DFT results

MoGa4 (space group Im-3m) by r²SCAN → bulk modulus 99 GPa
Ba2PdZnAl6 (space group R-3m) by r²SCAN → mean Bader basin volume (Ba) 29.3 Å³, mean Bader basin volume (Pd) 38.1 Å³, mean Bader basin volume (Zn) 25.4 Å³, mean Bader basin volume (Al) 18.8 Å³
Pd5SnSe (space group P4/mmm) by r²SCAN → plasma frequency 4.29 eV, rms Fermi velocity 4.18 ×10⁵ m/s, resistivity times mean free path 12.4 ×10⁻¹⁶ Ω m², lowest plasma frequency 4.15 eV, highest plasma frequency 4.56 eV, resistivity times mean free path along best axis 12.1 ×10⁻¹⁶ Ω m²
TlFe(SO4)2 (space group R-3) by r2SCAN+U → volume 14.0 Å³/atom
Eu(TeO3)Br (space group Pnma) by r²SCAN → magnetic moment 1.00 μB/atom
Sc3CuAl3Si2 (space group P-62m) by r²SCAN → bulk modulus 107 GPa
KNiCl3 (space group P6_3cm) by r2SCAN+U → largest spin moment within a sphere 1.67 μB, mean spin splitting in the top 1 eV of filled states 0.003 eV, mean spin splitting in the bottom 1 eV of empty states 0.002 eV, best other order less best altermagnet 0.2 meV per magnetic atom
Y2Mn3Al9 (space group Cmcm) by r²SCAN → nearest neighbours (Mn–Al) 2.58 Å, nearest neighbours (Y–Al) 3.04 Å
Rb2Mg5P4 (space group Cmcm) by r²SCAN → electron mass (along c) 0.23 m_e, electron mass (along b) 0.23 m_e, electron mass (along a) 0.26 m_e
Ba2NH (space group R-3m) by r²SCAN → volume 24.0 Å³/atom [measured: volume = 23.97 Å³/atom (293 K, diffraction)]
Tl2Rh2SnO6 (space group C2/m) by r²SCAN → calculated least direct gap 1.01 eV, calculated band gap with spin-orbit coupling 0.72 eV
DyNi2P2 (space group I4/mmm) by r²SCAN → plasma frequency 4.31 eV, rms Fermi velocity 5.61 ×10⁵ m/s, resistivity times mean free path 15.3 ×10⁻¹⁶ Ω m², lowest plasma frequency 4.09 eV, highest plasma frequency 4.72 eV, resistivity times mean free path along best axis 12.6 ×10⁻¹⁶ Ω m²